First-principles data

| crystal | space group | system | theory | remark | result | experiment |
|---|---|---|---|---|---|---|
| Y3GaSi3 | Cmcm, no. 63 | - | r2SCAN | - | E_f -0.79 eV atom⁻¹ | - |
| Ba4CoRe2O12 | R-3m, no. 166 | - | r2SCAN | the magnetic order is undecided | magnetic moment 0.16 μB/atom | saturation moment per atom = 0.08421 μB (powder, 1.8 K, SQUID saturation magnetization) |
| AlCl3 (aluminum trichloride) | C2/m, no. 12 | - | HSE06 | - | theoretical smallest valence-to-conduction band separation at the same k-point 6.67 eV | - |
| Gd2Co7-type Th2Fe7 | - | (0001) surface | r2SCAN | on (0001), nearest to Fe | kinetic barrier to dissociation of surface-bound H2O with the r2SCAN meta-GGA 0.20 eV; r2SCAN dissociative adsorption energy of H2O (adjacent fragments) -2.03 eV; r2SCAN saddle-point energy for H2O dissociation -0.508 eV | - |
| strontium pyroantimonate weberite | - | (100) surface | r2SCAN+rVV10 | may be polar | surface formation energy 1.66 J m⁻² | - |
| CaB6 (calcium boride) | Pm-3m, no. 221 | - | r2SCAN | - | modulus of rigidity (G) 92 GPa; Young's modulus 231 GPa | Young's modulus = 451 GPa (CaB6 type) |
| Ba3Lu2O6 | I4/mmm, no. 139 | - | r2SCAN | - | theoretical smallest valence-to-conduction band separation at the same k-point 2.88 eV | - |
| B4C (tetraboron carbide) | Cm, no. 8 | - | HSE06 | - | theoretical smallest valence-to-conduction band separation at the same k-point 4.14 eV | B4C (R-3m): band gap = 2.09 eV (boron carbide, exact stoichiometry not stated; later revised value) |
| CaIrAl4Si2 | P4/mmm | (103) surface | r2SCAN | - | surface formation energy 1.16 J m⁻² | - |
| GaAl31Sb16P16 | C2, no. 5 | (210) surface | r2SCAN | - | surface formation energy 0.79 J m⁻² | - |
| PdIn7V8O32 | P-1, no. 2 | - | HSE06 | - | theoretical electronic band gap 2.48 eV | - |
| RbSH | I4/m | - | r2SCAN+rVV10 | - | V/N 22.1 A^3/atom | - |
| FeB2O4 | Pbcn | (101) surface | r2SCAN | - | surface formation energy 0.42 J m⁻² | - |
| Lu8Y7TiO18(O2)7 | P1, no. 1 | - | r2SCAN | - | magnetic moment 0.00 μB/atom | - |
| AgCd2GaS4 | Pmn21 | (100) surface | r2SCAN | - | surface formation energy 0.43 J m⁻² | - |
| Pt8Sn | I4/mmm, no. 139 | - | r2SCAN | - | theoretical electronic band gap 0.00 eV | - |
| MgGe2Te4 | R-3m | no spin | r2SCAN+rVV10 | - | E_f -0.26 eV atom⁻¹ | - |
| Hf5Ge4 | Pnma, no. 62 | - | OFR2 | - | magnetic moment 0.00 μB/atom | - |
| Na2BrCl | R-3m, no. 166 | - | r2SCAN+rVV10 | - | compression modulus 27 GPa | - |
| Ca4As2Te | I-42d, no. 122 | (100) surface | r2SCAN+rVV10 | - | VBM depth below vacuum 4.32 eV | - |
| FeTa3S6 | P6_322, no. 182 | - | r2SCAN+U | - | V/N 18.2 A^3/atom | - |
| ZnWO4 (zinc tungsten oxide) | P2/c, no. 13 | start: r²SCAN | G₀W₀@r2SCAN | - | smallest vertical quasi-particle gap at the G₀W₀ level with an r²SCAN reference 4.61 eV; minimum direct gap minus fundamental gap from G0W0 on top of r2SCAN 0.00 eV | - |
| Ti4NbN4 | I4/m | (001) surface | r2SCAN | on (001), N next to Ti, H to Nb and Ti | r2SCAN dissociative adsorption energy of NH3 (adjacent fragments) -1.11 eV | - |
| Fe10AlB3 | Fm-3m, no. 225 | (100) surface | r2SCAN | - | vacuum work function 4.41 eV | - |
| Mg4VO5 | R-3m, no. 166 | - | HSE06 | - | theoretical smallest valence-to-conduction band separation at the same k-point 3.44 eV | - |
| Lu8Y7MoO18(O2)7 | Cm, no. 8 | (001) surface | r2SCAN | may be polar | surface formation energy 0.85 J m⁻² | - |
| TlCe2O2 | I4/mmm, no. 139 | - | r2SCAN+rVV10 | - | largest atomic magnetic moment 0.75 Bohr magnetons; magnetisation μ0M 0.00 T; magnitude of the spin polarization at the Fermi level 0.00 %; magnetic energy difference ΔE = E_other − EFM (lowest-energy other order) -7 meV per magnetic atom | - |
| La12Bi3NbO28 | C2/m, no. 12 | - | r2SCANh | - | theoretical electronic band gap 2.98 eV | - |
| Cu2GeTe3 (copper germanium telluride) | Imm2, no. 44 | (101) surface | r2SCAN+rVV10 | - | surface formation energy 0.45 J m⁻² | - |
| MgSO3 (magnesium sulphite) | R-3, no. 148 | - | a hybrid's calculation of manganese's light (HSE06 ΔSCF on r2SCAN+U's structure, scaled to measurement) | - | Eem(Mn²⁺) 1.905 eV | - |
| Na3YSi2O7 | P6_3, no. 173 | - | r2SCAN | - | density ρ 3.08 g/cm^3; E_hull (compound itself excluded from the hull) 12 meV atom⁻¹; E_coh per atom 5.71 eV atom⁻¹ | - |
| Ag2HgGeSe2S2 | C2, no. 5 | substitutional Si on the Se site | the study of a defect (r2SCAN+rVV10, against HSE06's band edges) | - | defect formation energy at mid-gap under the most favorable growth conditions 2.59 eV | - |